Computed values

r2SCAN meta-GGA run on Al4NAs3 (space group Amm2), at 8 GPa finished: volume = 17.7 Å³ per atom
DFT (PBEsol) run on NbLiS2 (space group P-6m2, hexagonal) finished: hole mass (harmonic mean over directions) = 0.676 m_e, shear modulus (Hill average) = 28.53 GPa, Young's modulus (Hill average) = 77.28 GPa, elastic constant C11 = 195.2 GPa, elastic constant C12 = 47.26 GPa
r2SCAN meta-GGA run on Ti2Sr2Sb2OF2 (space group I4/mmm, tetragonal), -1% biaxial strain in the (001) plane finished: strain normal to the (001) plane = 1.099 %
PET-OMAD-S (machine-learned potential) run on TaNaAgLiTe4 (space group P222, orthorhombic) finished: lowest optical phonon at the zone centre (negative if imaginary) = 15.76 cm⁻¹
MGGAC run on CrLiKO4 (space group I-4, tetragonal), +2% biaxial strain in the (001) plane, other dimensions held finished: electron effective mass = 4.90 electron masses
r2SCAN meta-GGA run on Pd2Rh7Ni (space group C2, monoclinic), +1.6% biaxial strain in the (001) plane, other dimensions held finished: magnetic moment = 0.35 μB per atom
r2SCAN meta-GGA run on Bi2In (space group P6/mmm, hexagonal), +0.8% uniaxial strain along [1-100] finished: volume = 31.3 Å³ per atom
rVV10 run on PtSnZrSe6 (space group P3m1, trigonal) finished: elastic constant C33 = 38.35 GPa, elastic constant C44 = 11.15 GPa, Poisson's ratio (Hill average) = 0.277
r2SCAN+SOC run on AlGa3BN5 (space group R3m, rhombohedral) finished: hole mass (harmonic mean over directions) = 0.581 m_e
HSE06 hybrid DFT run on PbMgCs2 (space group Cmcm, orthorhombic) finished: formation energy = -0.17 eV per atom
PBEsol+U run on AmO2 (space group I4_1/amd, tetragonal) finished: magnetic moment = 1.67 μB per atom
r2SCAN meta-GGA run on ZnLiCa2Ba2 (space group Amm2, orthorhombic) finished: formation energy = -0.06 eV per atom
r2SCAN-L run on Cu5Pt3 (space group Cmmm, orthorhombic) finished: volume = 13.4 Å³ per atom
PET-OMAD-S (machine-learned potential) run on InRb2H5 (space group P4/mmm, tetragonal) (remark: without LO-TO splitting) finished: highest zone-center phonon = 1326 cm⁻¹
DFT (PBEsol) run on filled skutterudite Os4LaAs12, -2.4% uniaxial strain along [111], other dimensions held finished: density of states within about 0.4 eV of the Fermi level = 0.531 states/eV per atom, energy relative to the unstrained cell = 8.449 meV/atom, uniaxial stress, positive in tension = -6.307 GPa
DFT-LDA run on TlK2CsCl4 (space group P2/m, monoclinic), +1.5% biaxial strain in the (010) plane finished: calculated smallest direct gap = 3.864 eV
M11 run on Pb2Sn4S3Te3 (space group Pm, monoclinic) (remark: doubtful) finished: calculated band gap = 3.73 eV
MACE-MPA-0 (machine-learned potential) run on AgRu4MoNb2 (space group P4/mmm, tetragonal) (remark: doubtful: it relaxed to a cell whose proportions differ from the given one's by over 8%) finished: formation energy = 0.01 eV per atom
r2SCAN meta-GGA run on Co4CP (space group Fddd, orthorhombic) finished: density of states within about 0.4 eV of the Fermi level = 0.720 states/eV per atom
MACE-MPA-0 (machine-learned potential) run on Sn2SiSe3S (space group Cc) finished: bulk modulus = 11 GPa
PET-OMat-S (machine-learned potential) run on AlTa2HfC3 (space group R3m, rhombohedral) (remark: without LO-TO splitting) finished: highest zone-center phonon = 648 cm⁻¹
HSE06+D3(BJ) run on C6H3F3 (space group C2/c), at 4.5 GPa finished: volume = 8.9 Å³ per atom; vs experiment: C6H3F3 (C2/c) at ambient pressure: volume = 11.65 Å³/atom (233 K, diffraction)
PBEsol+D3(BJ) run on NaSb3O4Br2 (space group Amm2, orthorhombic) finished: volume = 16.9 Å³ per atom
DFT (PBEsol) run on SnCr2Nb6 (space group Imm2, orthorhombic) finished: volume = 16.4 Å³ per atom
DFT (PBEsol) run on ZrSiS (space group P4/nmm, tetragonal), -2% biaxial strain in the (110) plane finished: energy relative to the unstrained cell = 15.06 meV/atom, mean in-plane stress, positive in tension = -7.533 GPa
DFT-LDA run on C2H6N10O2 (space group P-1, triclinic), at 1.5 GPa (remark: doubtful) finished: hole mass (harmonic mean over directions) = 3.973 m_e
rVV10 run on MnIrO4 (space group P2/m), -1% biaxial strain in the (100) plane finished: density of states within about 0.2 eV of the Fermi level = 0.490 states/eV per atom, spin polarisation near the Fermi level = 47.06 %, largest spin moment on one atom = 2.597 μB, energy relative to the unstrained cell = 2.265 meV/atom, mean in-plane stress, positive in tension = -3.174 GPa
PBEsol+DMFT run on Al5FeNi4 (space group P4/mmm, tetragonal) finished: largest lasting moment of a d shell in the paramagnet = 0.273 μB, largest instantaneous moment of a d shell = 1.611 μB, mass enhancement of the quasiparticles = 1.274
r2SCAN meta-GGA run on AlAgSTe (space group Cc, monoclinic), P1 order with 67% unlike pairs finished: density = 4.785 g/cm³, mean distance to the nearest neighbour = 2.432 Å
MACE-MPA-0 (machine-learned potential) run on NiTa2As (space group P2_1/m, monoclinic), +1% biaxial strain in the (100) plane finished: volume = 15.4 Å³ per atom
rMS-RPBEl run on HgPbS2 (space group Amm2, orthorhombic), at 4 GPa finished: calculated band gap = 0.00 eV
DFT (PBEsol) run on AgCuSc2O4 (space group P-6m2, hexagonal) finished: electron effective mass = 0.77 electron masses